First-principles data

| Formula | Symmetry | System | Method | Remark | Result | lab value |
|---|---|---|---|---|---|---|
| ordered In0.5Ga0.5P0.5Sb0.5 | R3m, No. 160 | +1.2% uniaxial strain along [0001] | r2SCAN+rVV10 | - | density of states within about 0.2 eV of the Fermi level 0.059 states/eV per atom; energy relative to the unstrained cell 1.338 meV/atom; uniaxial stress, positive in tension 1.283 GPa | - |
| Ga4Sn | C2/m, No. 12 | - | PET-OMat-S (machine-learned potential) | doubtful: it relaxed to a cell whose proportions differ from the given one's by over 8% | bulk modulus 42 GPa | - |
| YHBrI | P63mc, No. 186 | -1% uniaxial strain along [0001] | DFT-LDA | - | energy relative to the unstrained cell 0.296 meV/atom; uniaxial stress, positive in tension -0.345 GPa | - |
| MgMn2O3 | C2/m, No. 12 | - | WC | doubtful: it includes the strain energy of another functional's geometry | formation energy -1.93 eV/atom | - |
| AgCuZnAl | P4mm, No. 99 | - | MS-PBEl | - | volume 14.2 Å³/atom | - |
| Ba3Y4O9 | R3, No. 146 | - | HSE | - | calculated band gap 4.93 eV | band gap = 5.59 eV (powder, diffuse reflectance) |
| CaMnSi2O6 | R-3, No. 148 | -3% uniaxial strain along [11-20] | rigid-ion Morse (force field) | - | volume 12.2 Å³/atom | unstrained CaMnSi2O6 (C2/c): volume = 11.65 Å³/atom (diffraction) |
| Sc2CdO4 | R3m | - | r2SCAN-L | - | volume 13.4 Å³/atom | - |
| AlGa2P2Sb | Cm | +1% biaxial strain in the (100) plane | r²SCAN | - | lowest optical phonon at the zone centre (negative if imaginary) 79.82 cm⁻¹ | - |
| AgGaCl3Br | P1, No. 1 | +1% uniaxial strain along [100] | HISS | without LO-TO splitting | highest zone-center phonon frequency 374 cm-1 | - |
| NbCo4Al | F-43m, No. 216 | - | MACE-MPA-0 (machine-learned potential) | - | formation energy -0.24 eV/atom | - |
| ZnBe4S2Se3 | Imm2, No. 44 | - | rVV10 | doubtful | hole mass (harmonic mean over directions) 0.490 m_e | - |
| ordered AlP0.25As0.75 | R3m, No. 160 | - | evGW0@r2SCAN | - | calculated smallest direct gap 2.999 eV | - |
| wolframite-type ScTaO4 | P2/c | - | r²SCAN | - | calculated band gap 4.66 eV | - |
| CrMoNi8 | P4/m, No. 83 | - | PBEsol+DMFT | - | largest lasting moment of a d shell in the paramagnet 0.955 μB; largest instantaneous moment of a d shell 2.343 μB; mass enhancement of the quasiparticles 1.651 | - |
| Fe6InPb5 | Imm2, No. 44 | - | SOGGA11 | - | net magnetic moment 1.08 μB/atom | - |